Task: estimate the DFT (PBEsol) result for TiWAl (Fmm2) (-1.6% axial strain in the [010] direction).
Answer: density of states within about 0.2 eV of the Fermi level 0.826 states/eV per atom, energy relative to the unstrained cell 3.385 meV/atom and uniaxial stress, positive in tension -4.038 GPa

Task: estimate the DFT (PBE) result for RuCoNi2Si8 (Cm) (+3% uniaxial strain along [100]).
Answer: density of states within about 0.4 eV of the Fermi level 0.282 states/eV per atom

Q: What does rev-vdW-DF2 give for Ge<sub>2</sub>SiC (P3m1)?
A: The volume is 16.6 Å³/atom.

Task: estimate the PET-OMat-S (machine-learned potential) result for Ru2Co (C2/c).
Answer: volume 12.7 Å³/atom

Task: estimate the PBE+U result for LiCdCrF<sub>6</sub> (P-31c).
Answer: largest spin moment on one atom 2.910 μB

Q: What does PET-OMAD-S (machine-learned potential) give for AgZn<sub>3</sub> (P-6m2) ((0001)-plane biaxial strain: +3.6%, cell clamped out of plane)?
A: The energy relative to the unstrained cell is 21.32 meV/atom and the mean in-plane stress, positive in tension is 5.938 GPa.

Q: What does DFT (PBE) give for TiNbO<sub>4</sub> (I-4m2)?
A: The density of states within about 0.2 eV of the Fermi level is 0.582 states/eV per atom, the spin polarisation near the Fermi level is 72.10 % and the largest spin moment on one atom is 0.356 μB.

Q: What does DFT (r2SCAN) give for Sr2CuCl4I2 (I4/mmm) (remark: doubtful)?
A: The lattice constant a is 7.924 Å, the lattice constant c is 9.486 Å, the shortest distance from Cl to its first shell of neighbours is 2.374 Å and the longest distance from Cl to its first shell of neighbours is 2.374 Å.

Task: estimate the DFT (PBE) result for Lu6AuCd (Pm-3).
Answer: density 10.91 g/cm³, mean distance to the nearest neighbour 3.028 Å, lattice constant a 5.914 Å and mean distance from the Cd site to its 12 nearest neighbours 3.311 Å

Q: What does DFT-LDA give for M'-type yttrium tantalate (remark: doubtful: it includes the strain energy of another functional's geometry)?
A: The formation energy is -3.75 eV/atom.
When YTaO4 (P2/c) is measured, the formation enthalpy is -2067 kJ/mol (M' monoclinic, powder, 298 K, oxide melt solution calorimetry with literature oxide enthalpies).

Task: estimate the DFT (PBE) result for technetium trioxide (Pm-3m).
Answer: Poisson's ratio (Hill average) 0.267, longitudinal speed of sound in a polycrystal 8.959 km/s, transverse speed of sound in a polycrystal 5.052 km/s and elastic Debye temperature 707.6 K

Q: What does GLLB-SC give for rhombohedral LN (R3c) ((11-20)-plane biaxial strain: +3%, cell clamped out of plane)?
A: The electron effective mass is 1.51 m_e.

Q: What does DFT (PBEsol) give for delafossite cuprous aluminate (R-3m)?
A: The volume is 9.9 Å³/atom.
When CuAlO2 (R-3m) is measured, the volume is 10.04 Å³/atom (diffraction).

Q: What does DFT (r2SCAN) give for Li<sub>3</sub>Ag<sub>2</sub>MnF<sub>8</sub> (Cm)?
A: The magnetic moment is 0.29 μB/atom.

Task: estimate the DFT-LDA result for bismuth antimonide (R3m) (+3% axial strain in the [0001] direction) (remark: without LO-TO splitting).
Answer: highest zone-center phonon 127 cm-1

Task: estimate the PET-OMat-S (machine-learned potential) result for Al<sub>3</sub>P<sub>2</sub>As (P3m1).
Answer: volume 21.7 Å³/atom

Q: What does DFT (PBE) give for MnNiP (P-62m)?
A: The density of states within about 0.2 eV of the Fermi level is 0.599 states/eV per atom, the spin polarisation near the Fermi level is -64.69 % and the largest spin moment on one atom is 2.226 μB.

Task: estimate the DFT (PBE) result for Pb<sub>6</sub>HgZnSe<sub>8</sub> (P2/m) ((001) plane strained biaxially by +1.2%).
Answer: longest distance from Hg to its first shell of neighbours 2.526 Å and strain normal to the (001) plane -0.729 %

Q: What does LAK give for ZrTa<sub>2</sub>C<sub>3</sub> (P-3m1) ((0001) plane strained biaxially by +3.6%)?
A: The density of states within about 0.4 eV of the Fermi level is 0.259 states/eV per atom.

Q: What does LAK give for CsCl-type GdCd (Pm-3m)?
A: The density of states within about 0.2 eV of the Fermi level is 0.580 states/eV per atom, the mean Fermi velocity is 4.961 10⁵ m/s, the spin polarisation near the Fermi level is -4.17 % and the largest spin moment on one atom is 6.998 μB.

Q: What does DFT-LDA give for KLi<sub>2</sub>BN<sub>2</sub> (I4/mmm) ((110) plane strained biaxially by +0.5%)?
A: The strain normal to the (110) plane is -0.157 %.

Task: estimate the HSE06@PBE result for zinc-blende GaP (F-43m) (at 4 GPa).
Answer: calculated band gap 2.25 eV
In experiments on GaP (sphalerite, F-43m) at ambient pressure, the band gap is 2.35 eV (298 K).

Task: estimate the SevenNet-l3i5 (machine-learned potential) result for FeIr<sub>2</sub>Ni (P4/mmm) (remark: not the ground state).
Answer: volume 12.7 Å³/atom

Q: What does DFT (PBEsol) give for Ca2FeH6 (Fm-3m)?
A: The density is 2.840 g/cm³, the mean distance to the nearest neighbour is 1.779 Å, the lattice constant a is 6.926 Å and the mean distance from the Fe site to its 6 nearest neighbours is 1.587 Å.